{"compound": "Sr2YTaO6 (strontium yttrium tantalate)", "space_group": "#14", "method": "r2SCAN meta-GGA", "remark": "of the electrons alone, at long wavelengths", "birefringence δ": 0.0102}
{"compound": "TaCl4", "space_group": "C2/m", "method": "AM05", "remark": "it relaxed far from the starting structure", "mean atomic volume [Å^3/atom]": 56.6, "expt.": "volume 24.57 Å³/atom (diffraction)"}